{"compound": "ordered In0.75Al0.25P0.5As0.5", "space_group": "R3m, #160", "method": "DFT (PBE)", "directionally averaged hole effective mass (harmonic mean) [mₑ]": 0.085}
{"compound": "GaAlO3", "space_group": "Cm, #8", "system": "shear strain of +2.4% between the [001] and [010] directions", "method": "SevenNet-0 (machine-learned potential)", "E(ε) − E(0) [meV atom⁻¹]": 0.838, "σ_shear [GPa]": 1.084}
{"compound": "PbTi2SiO6", "space_group": "P4/mmm, #123", "method": "DFT (r2SCAN)", "formation energy per atom [eV/atom]": -2.20}
{"compound": "NiB", "space_group": "Pm-3m, #221", "method": "DFT (PBEsol)", "bulk modulus B_0 [GPa]": 305}
{"compound": "TaW2", "space_group": "I4/mmm, #139", "system": "lattice fixed to that of TaNi2", "method": "DFT (PBE)", "mean NN distance [Å]": 2.599, "avg. NN distance at the W site (10 neighbors) [Å]": 2.608}
{"compound": "HgZnAl6", "space_group": "P4/mmm", "method": "PBE+D3(BJ)", "density of states N(E) averaged over approximately E_F ± 0.2 eV [states/eV per atom]": 0.368}
{"compound": "PbSiC2", "space_group": "P3m1, #156", "system": "under biaxial strain of -1.5% in the (10-10) plane", "method": "DFT (PBE)", "remark": "doubtful", "mean clamped-ion dielectric constant": 10.50}
{"compound": "PbSrTi2O6", "space_group": "P4/mmm, #123", "method": "revTPSS", "directionally averaged hole effective mass (harmonic mean) [mₑ]": 0.488}
{"compound": "ordered InP0.75As0.25", "space_group": "P3m1, #156", "method": "SevenNet-l3i5 (machine-learned potential)", "remark": "without LO-TO splitting", "highest Γ-point phonon frequency [cm-1]": 329}
{"compound": "La2Ni4GeP3", "space_group": "P4mm, #99", "method": "DFT (PBE)", "cell volume per atom [Å³ per atom]": 15.9}
{"compound": "Ag2CuAl", "space_group": "C2/c", "method": "DFT (r2SCAN)", "remark": "doubtful", "E_rel (reference: Cm ordering, 100% unlike pairs) [meV atom⁻¹]": 6.704}
{"compound": "RuCo2Ni2Si10", "space_group": "I4mm, #107", "system": "12 GPa", "method": "DFT (PBEsol)", "density of states N(E) averaged over approximately E_F ± 0.4 eV [states/eV per atom]": 0.256}
{"compound": "CaSnO3", "space_group": "R-3", "system": "+1% uniaxial strain along [0001], other dimensions held", "method": "DFT (PBEsol)", "min. optical phonon freq. at Γ (imag. as negative) [cm-1]": 150.1, "mean clamped-ion dielectric constant": 3.882, "directionally averaged long-wavelength refractive index": 1.970, "Δn (n_e − n_o)": -0.090}
{"compound": "GeSSe", "space_group": "P3m1", "method": "PBE+D3(BJ)", "formation energy per atom [eV/atom]": -0.24}
{"compound": "VSi4C5", "space_group": "Imm2, #44", "method": "DFT (PBEsol)", "crystal density [g/cc]": 3.498, "mean NN distance [Å]": 1.892, "length of lattice vector a [Å]": 3.081, "b-axis lattice constant [Å]": 15.60, "c lattice constant [Å]": 4.412, "avg. NN distance at the V site (4 neighbors) [Å]": 1.962}
{"compound": "CaZn3O4", "space_group": "Amm2", "method": "DFT (PBEsol)", "formation energy per atom [eV/atom]": -1.78}
{"compound": "PtInAl", "space_group": "F-43m", "method": "DFT (PBEsol)", "length of lattice vector a [Å]": 6.157, "crystal density [g/cc]": 9.589, "mean NN distance [Å]": 2.666}
{"compound": "La2Zr2O7 pyrochlore", "system": "+1.5% strain applied along the [001] axis", "method": "DFT (r2SCAN)", "effective mass of electrons [mₑ]": 1.06}
{"compound": "PbCdTe2", "space_group": "R-3m, #166", "system": "under biaxial strain of +1% in the (0001) plane", "method": "DFT (PBE)", "length of lattice vector a [Å]": 4.525, "c lattice constant [Å]": 21.64, "crystal density [g/cc]": 7.462, "mean NN distance [Å]": 3.133, "shortest Pb–neighbor distance in the first coordination shell [Å]": 3.266, "maximum distance from Pb to its first-shell neighbors [Å]": 3.266}
{"compound": "ordered W0.25Mo0.75S0.5Se1.5", "space_group": "P3m1, #156", "method": "rVV10", "formation energy per atom [eV/atom]": -0.65}
{"compound": "ZrTaNbN3", "space_group": "Imm2", "system": "-1.2% biaxial strain in the (001) plane", "method": "PET-OMAD-S (machine-learned potential)", "cell volume per atom [Å³ per atom]": 10.8}
{"compound": "Cs2VCl3Br3", "space_group": "R3m, #160", "system": "3 GPa", "method": "DFT (r2SCAN)", "density of states N(E) averaged over approximately E_F ± 0.2 eV [states/eV per atom]": 0.550, "spin polarization ratio near the Fermi energy [%]": 100, "largest local magnetic moment (spin contribution) [Bohr magnetons]": 1.031}
{"compound": "Na2ZnSi2O6", "space_group": "Fdd2", "method": "DFT (PBE)", "cell volume per atom [Å³ per atom]": 13.4, "experimental value": "volume = 12.87 Å³/atom (diffraction)"}
{"compound": "ordered In0.75Al0.25P0.5Sb0.5", "space_group": "R3m, #160", "system": "+0.5% strain applied along the [11-20] axis", "method": "DFT (PBE)", "cell volume per atom [Å³ per atom]": 30.0}
{"compound": "Gd2AuSn4", "space_group": "P-4m2, #115", "system": "+2.4% strain applied along the [100] axis", "method": "DFT (PBE)", "calculated energy gap [eV]": 0.00}
{"compound": "GaB3P4", "space_group": "Cm, #8", "method": "DFT (PBEsol)", "cell volume per atom [Å³ per atom]": 13.4}
{"compound": "alpha-Zr", "method": "DFT-LDA", "cell volume per atom [Å³ per atom]": 21.7, "experimental value": "volume = 23.28 Å³/atom (diffraction)"}
{"compound": "Rb2PdF6", "space_group": "Fm-3m, #225", "method": "DFT (PBEsol)", "cell volume per atom [Å³ per atom]": 17.4, "experimental value": "volume = 17.48 Å³/atom (diffraction)"}
{"compound": "B4N3As", "space_group": "P-6m2, #187", "method": "rev-vdW-DF2", "directionally averaged hole effective mass (harmonic mean) [mₑ]": 0.066}
{"compound": "AlVC2", "space_group": "P3m1, #156", "system": "under biaxial strain of +1% in the (0001) plane", "method": "PET-OMAD-S (machine-learned potential)", "E(ε) − E(0) [meV atom⁻¹]": 2.944, "mean in-plane stress σ_∥ (positive = tensile) [GPa]": 4.524}
{"compound": "LuNbO4", "space_group": "Cmmm, #65", "method": "DFT (PBE)", "min. optical phonon freq. at Γ (imag. as negative) [cm-1]": -186.5}
{"compound": "CsInO2", "space_group": "P6_3/mmc, #194", "method": "DFT (PBE)", "effective mass of electrons [mₑ]": 0.28}